Computed values

Calculations on Al$_{3}$As$_{2}$Sb [I$\bar{4}$m2] with DFT-PBEsol yield a calculated band gap E$_{g}$ of 1.08 eV.

With GW (G0W0@PBE), we obtain for cubic Li$_{2}$S (under 10 GPa) a calculated E$_{g}$^dir of 6.798 eV.

Calculations on hexagonal close-packed Li with DFT-PBE yield an electronic density of states near the Fermi level (within about 0.2 eV) of 0.492 states/eV per atom, a ⟨v$_{F}$⟩ of 7.645 10⁵ m/s, a G$_{VRH}$ of 4.54 GPa, a modulus of elasticity (Hill average) of 12.29 GPa, an elastic stiffness c11 of 21.23 GPa and an elastic stiffness c12 of 16.18 GPa. Measurements on Li (bcc, Im-3m) find a Young's modulus of 11.7 GPa. Measurements on Li (β (bcc, A2), Im-3m) find a shear modulus of 4.2 GPa.

With GFN1-xTB (tight binding), we obtain for zinc-blende AlAs [F-43m] (at 4 GPa) a mean atomic volume of 20.6 A^3/atom. In experiments on AlAs (F-43m) at ambient pressure, the volume is 22.67 Å³/atom (diffraction).

Calculations on rocksalt NZr with DFT-PBEsol yield a Poisson's ratio ν$_{H}$ in the Hill approximation of 0.250, a polycrystalline longitudinal sound velocity of 8.107 km/s, a transverse elastic wave velocity in the polycrystal of 4.680 km/s and a Debye temperature (elastic) of 679.3 K. In experiments on it, the Poisson's ratio is 0.25 and the Debye temperature is 515 K (calorimetric, heat capacity).

With DFT-PBEsol, we obtain for AlGaN$_{3}$Sc [P3m1] a mean atomic volume of 9.6 A^3/atom.

Calculations on O$_{2}$Ru [P4$_{2}$/mnm] (-1.5% (001) biaxial strain) with DFT-r2SCAN yield a bulk resistivity at room temperature of 28.1 μΩ-cm. In the lab, unstrained O2Ru (rutile, P42/mnm) shows a resistivity of 35 μΩ cm (single crystal, 295 K).

Calculations on rocksalt AsSc with DFT-PBE yield an electronic density of states near the Fermi level (within about 0.2 eV) of 0.136 states/eV per atom.